First-principles data

hawleyite (cadmium sulfide), -1.5% biaxial strain in the (001) plane by DFT-PBE (remark: without LO-TO splitting) => highest-frequency Γ mode without LO–TO splitting 226 1/cm [measured: CdS (F-43m): highest zone-centre phonon 246 cm⁻¹ (film, 4.1 nm, 100 K, in situ resonant Raman)]
MoTiS3Te (P3m1) by DFT (LDA) (remark: doubtful: it includes the strain energy of another functional's geometry) => formation energy per atom -0.98 eV per atom
Bi2InSbTe6, two-dimensional structure by DFT-r2SCAN => cell length a 4.348 angstrom, lattice parameter b 7.536 angstrom, average nearest-neighbor distance 3.005 angstrom, distance between the outermost atomic planes 7.424 angstrom
hexagonal Th5Sn3 (P6_3/mcm, #193) by DFT-PBEsol => elastic modulus C44 30.59 GPa, polycrystalline Poisson's ratio ν (Hill average) 0.294, polycrystalline longitudinal sound velocity 3.459 km s⁻¹, aggregate shear-wave velocity V_S 1.867 km s⁻¹, Θ_D (elastic) 199.8 K